First-principles data

We ran PBEsol on neutral interstitial lithium (Li_i) in GeSi2N4 (Cc) (28-atom cell) and found that its theoretical largest gap near E_F is 3.093 eV and its theoretical electronic gap between occupied and empty levels is 0.000 eV.
We ran PBE0@PBE on the rhombohedral LaAlO3(11-20) surface (10.7 Å film) and found that its theoretical bandgap is 6.24 eV. Experimentally, bulk LaAlO3 (R-3c) has a band gap of 5.6 eV (single crystal, optical measurement).